Computed values

Experimentally, GaC3NH12 (R3m) has a volume of 9.78 Å³/atom (150 K, diffraction). GaC3NH12 (space group R3m) was studied in r2SCAN+rVV10, where its mean atomic volume equals 9.1 Å³ per atom.
Cs3DyEr2Te6 (space group C2/m) was studied in r2SCAN+rVV10 shifted to the HSE06 gap, where its index of refraction at 589 nm for light polarized perpendicular to the ab-plane equals 2.61, its refractive index n_a at 589 nm equals 2.80 and its refractive index along the b axis at 589 nm equals 2.80.
Within r2SCAN+U shifted to the HSE06 gap, V2P2O7 (space group C2/m) is found to have a long-wavelength limit of the optical refractive index n_∞ of 1.74, an optical permittivity ε_opt of 3.02, a real part of the complex refractive index at 589 nm of 1.76, a birefringence in the long-wavelength limit of 0.026, a 589 nm birefringence of 0.028 and a V_d of 56.
Within r2SCAN+U, BiCu2O3 (space group C2/m) is found to have an average atomic basin volume of bismuth from Bader analysis of 18.2 Å3, an average atomic basin volume of copper from Bader analysis of 12.7 Å3 and an average atomic basin volume of oxygen from Bader analysis of 12.1 Å3.
Co4ZrGe2 (space group P42/mnm) was studied in r2SCAN, where its logarithmic volume derivative of the magnetic moment equals 0.94 and its inverse volume compressibility equals 172 GPa.
PdTe (space group Imm2) was studied in r2SCAN, where its L* equals 85, its CIELAB a* equals 0.00, its yellowness (b*) equals 11 and its chroma C* equals 11.
RhSe3O9 (space group Cc) was studied in r2SCAN shifted to the HSE06 gap, where its long-wavelength limit of the optical refractive index n_∞ equals 2.34, its optical permittivity ε_opt equals 5.46, its real part of the complex refractive index at 589 nm equals 1.91, its birefringence in the long-wavelength limit equals 0.161, its 589 nm birefringence equals 0.217 and its absorption threshold for vertical transitions at α = 1 μm⁻¹ equals 1.46 eV.
Within r2SCAN, Ni2ScLa (space group Amm2) is found to have a mean atomic volume of 19.4 Å³ per atom.
La4GeAsTe2 (space group P2/m) was studied in r2SCAN+rVV10, where its density of states at the Fermi level with spin-orbit coupling equals 0.30 per eV per atom.
Within r2SCAN+rVV10, Sr2Ni2Ge (space group R-3m) is found to have a minimum nickel–germanium bond distance d_min of 2.40 Å and a minimum strontium–nickel bond distance d_min of 2.90 Å.
Within r2SCAN, YBa2F7 (space group P21/c) is found to have a hull distance of 18 meV per atom, a cohesive energy (E_coh) of 5.75 eV/atom and a calculated density of 4.97 g cm⁻³.
Within r2SCAN, Ga4Mn2Sc (space group I4/mmm) is found to have a C11 of 183 GPa, a C12 of 64.5 GPa, a C13 of 35.0 GPa, a C33 of 198 GPa, a C44 of 39.4 GPa and a C66 of 83.7 GPa.